Computed values

* Sc₂RuPd in P4/mmm: r²SCAN (remark: without LO-TO splitting) maximum zone-center phonon frequency (no LO-TO splitting) 326 1/cm
* Rb2ZrCl4Br2 in I4/mmm: AM05 (remark: doubtful: it includes the strain energy of another functional's geometry) formation energy -1.83 eV/atom
* Cs₂RbKClF₃ in Pm: DD-RSH-CAM computed E_gap 9.39 eV
* SrMgAl in P4/nmm: LDA formation energy -0.20 eV/atom
* 2H-tungsten(IV) selenide: r2SCAN+rVV10 volume 20.8 Å^3/atom [observed: volume 20.26 Å³/atom (diffraction)]
* YCo₂Ge₂ in I4/mmm, -1.5% (001) biaxial strain: HSE frequency of the lowest Γ-point optical mode (negative values denote imaginary frequencies) 150.3 1/cm
* Ni₂AuPb in P4/mmm: SevenNet-0 (machine-learned potential) volume 15.9 Å^3/atom
* ScYTa₂O₈ in P2: GGA-PBEsol bulk modulus B 133 GPa